We ran r2SCAN meta-GGA on a Lu-on-Sc substitution (Lu_Sc) in scandium disilicide [#15] (1 out of 16) and found that its a is 5.224 Å, its lattice constant b is 5.227 Å, its c is 15.17 Å, its average nearest-neighbor distance at the 10-coordinate dopant site is 2.864 Å and its change in cell volume per atom is 0.617 %. We ran r2SCAN meta-GGA on a Cd-on-Ag substitution (Cd_Ag) (site 2 of 2) in silver thioarsenate [#31] (1 out of 12) and found that its a is 7.864 Å, its lattice constant b is 6.938 Å, its c is 6.606 Å, its average nearest-neighbor distance at the 4-coordinate dopant site is 2.566 Å and its change in cell volume per atom is -0.378 %. When copper(I) hexafluoroantimonate [#225] is calculated with r2SCAN meta-GGA, the a is 8.065 Å. When a Se-on-S substitution (Se_S) in SrTlSCl [#160] (1 out of 7) is calculated with r2SCAN+rVV10, the a is 4.265 Å, the c is 23.26 Å, the average nearest-neighbor distance at the 6-coordinate dopant site is 3.069 Å and the change in cell volume per atom is 0.863 %. When an Ir-on-Nb substitution (Ir_Nb) in M-gadolinium niobate (1 out of 4) is calculated with DFT (PBEsol), the a is 6.962 Å, the lattice constant b is 10.97 Å, the c is 5.060 Å, the average nearest-neighbor distance at the 4-coordinate dopant site is 1.918 Å and the change in cell volume per atom is -0.305 %. When an As-on-Al substitution (As_Al) in delafossite cuprous aluminate [#166] (1 out of 7) is calculated with r2SCAN meta-GGA, the a is 2.904 Å, the c is 17.00 Å, the average nearest-neighbor distance at the 6-coordinate dopant site is 2.109 Å and the change in cell volume per atom is 4.592 %. When Cd4SeTe3 [#6] is calculated with r2SCAN meta-GGA, the a is 7.899 Å, the lattice constant b is 4.565 Å and the c is 15.13 Å. We ran DFT (PBEsol) on Ag3SbSe3 [#148] and found that its a is 7.276 Å and its c is 20.82 Å. We ran r2SCAN meta-GGA on Sr4SbP2 [#122] and found that its a is 9.567 Å and its c is 9.439 Å. We ran r2SCAN meta-GGA on SrAgCu [#119] and found that its a is 4.321 Å, its c is 15.84 Å, its density is 5.817 g/cm^3, its average nearest-neighbor distance is 2.756 Å and its minimum distance between any two atoms is 2.384 Å. When Pd substituting for Cu (site 1 of 4) in PtAg3Cu4 [Pmm2] (25% Pd) is calculated with r2SCAN meta-GGA, the a is 3.948 Å, the lattice constant b is 3.834 Å, the c is 7.746 Å, the average nearest-neighbor distance at the 12-coordinate dopant site is 2.734 Å and the change in cell volume per atom is 3.284 %. We ran r2SCAN meta-GGA on Ti6Al2O [#225] and found that its a is 8.142 Å. When Al substituting for Cd in Mg2CdHgSe4 [P3m1] (1 in 4) is calculated with r2SCAN meta-GGA, the a is 4.288 Å, the c is 13.90 Å, the average nearest-neighbor distance at the 4-coordinate dopant site is 2.439 Å and the change in cell volume per atom is -0.346 %. We ran rVV10 on a Ba-on-Rb substitution (Ba_Rb) in RbO8 [#2] (16.7% Ba doping) and found that its a is 5.243 Å, its lattice constant b is 5.269 Å, its c is 5.490 Å, its average nearest-neighbor distance at the 20-coordinate dopant site is 3.094 Å and its change in cell volume per atom is -0.792 %. We ran r2SCAN meta-GGA on La substituting for Ba (10-fold site) in BaS3 [P21212] (1 in 8) and found that its a is 8.386 Å, its lattice constant b is 10.02 Å, its c is 5.025 Å, its average nearest-neighbor distance at the 10-coordinate dopant site is 3.099 Å and its change in cell volume per atom is -2.811 %. We ran DFT (PBEsol) on a Cd-on-Na substitution (Cd_Na) in Rb2NaErF6 [#225] (1 out of 4) and found that its a is 8.864 Å, its average nearest-neighbor distance at the 6-coordinate dopant site is 2.214 Å and its change in cell volume per atom is 1.382 %. When a Co-on-Cu substitution (Co_Cu) in MgHfCu4 [#216] (1 out of 16) is calculated with r2SCAN meta-GGA, the a is 6.957 Å, the average nearest-neighbor distance at the 6-coordinate dopant site is 2.462 Å and the change in cell volume per atom is -0.702 %. When Nb substituting for Ta in Ta3Cu [Pm-3n] (1 in 24) is calculated with r2SCAN meta-GGA, the a is 5.099 Å, the average nearest-neighbor distance at the 14-coordinate dopant site is 2.967 Å and the change in cell volume per atom is 0.006 %. When Pu2Ni2In [#127] is calculated with DFT (PBEsol) (remark: not the ground state), the a is 7.092 Å, the c is 3.752 Å, the density is 12.68 g/cm^3, the average nearest-neighbor distance is 2.672 Å and the minimum distance between any two atoms is 2.511 Å. When a Hf-on-Ca substitution (Hf_Ca) in Ca2AuZn4Si3 [#115] (1 out of 8) is calculated with r2SCAN meta-GGA, the a is 4.085 Å, the c is 10.67 Å, the average nearest-neighbor distance at the 16-coordinate dopant site is 3.195 Å and the change in cell volume per atom is -1.466 %. We ran r2SCAN meta-GGA on ScAsS [P4/nmm] and found that its a is 3.666 Å, its c is 8.081 Å, its density is 4.645 g/cm^3, its average nearest-neighbor distance is 2.651 Å and its minimum distance between any two atoms is 2.593 Å. When CaRhCoP2 [I-4m2] is calculated with r2SCAN meta-GGA, the a is 3.963 Å and the c is 9.543 Å. When a Cd-on-In substitution (Cd_In) in In2MnZr2S6 [#12] (1 out of 6) is calculated with r2SCAN meta-GGA (remark: not the ground state), the a is 6.394 Å, the lattice constant b is 11.13 Å, the c is 7.639 Å, the average nearest-neighbor distance at the 6-coordinate dopant site is 3.027 Å and the change in cell volume per atom is -1.616 %. When a vanadium-on-Cr substitution (next to 1 Cr, 1 Se and 5 Te) in Cr5Te6Se2 [#12] (1 out of 10) is calculated with r2SCAN meta-GGA, the a is 12.40 Å, the lattice constant b is 7.801 Å, the c is 8.982 Å, the average nearest-neighbor distance at the 7-coordinate dopant site is 2.793 Å and the change in cell volume per atom is -0.172 %. When WTe2 [Pmn21] is calculated with r2SCAN+D3(BJ), the a is 3.499 Å, the lattice constant b is 6.271 Å, the c is 14.25 Å, the density is 9.325 g/cm^3, the average nearest-neighbor distance is 2.741 Å and the avg. distance from Te to its 3 NNs is 2.763 Å. Experimentally, it has a = 3.496, b = 6.282, c = 14.073 Å (orthorhombic Td, earlier experimental lattice parameter, on the paper's own axes) and a density of 9.44 g/cm³ (orthorhombic). When 1T-hafnium diselenide [#164] is calculated with r2SCAN+D3(BJ), the a is 3.744 Å, the c is 6.200 Å, the density is 7.424 g/cm^3, the average nearest-neighbor distance is 2.662 Å and the avg. distance from Hf to its 6 NNs is 2.662 Å. When HfSe2 (P-3m1) is measured, a = 3.74, c = 6.14 Å (1T) and the density is 7.46 g/cm³. When a Cu-on-Li substitution (Cu_Li) in ferroelectric LN [#161] (1 out of 8) is calculated with r2SCAN meta-GGA, the a is 5.151 Å, the c is 13.92 Å and the change in cell volume per atom is 0.800 %. When NiRu4 [#139] is calculated with DFT (PBEsol), the a is 2.648 Å, the c is 18.34 Å, the density is 11.96 g/cm^3, the average nearest-neighbor distance is 2.593 Å and the avg. distance from Ru to its 12 NNs is 2.636 Å. When a Pd-on-Au substitution (Pd_Au) (site 2 of 5) in Au14ZnIn [#123] (1 out of 28) is calculated with r2SCAN meta-GGA, the a is 5.861 Å, the c is 8.116 Å, the average nearest-neighbor distance at the 12-coordinate dopant site is 2.910 Å and the change in cell volume per atom is -0.539 %. We ran r2SCAN meta-GGA on KBiSTe [#160] and found that its a is 4.339 Å and its c is 23.52 Å. We ran DFT (PBEsol) on wolframite-type nickel molybdate and found that its a is 4.508 Å, its lattice constant b is 5.612 Å and its c is 4.858 Å. We ran r2SCAN meta-GGA on Ti3VC2 [P63/mmc] and found that its a is 3.002 Å and its c is 18.97 Å.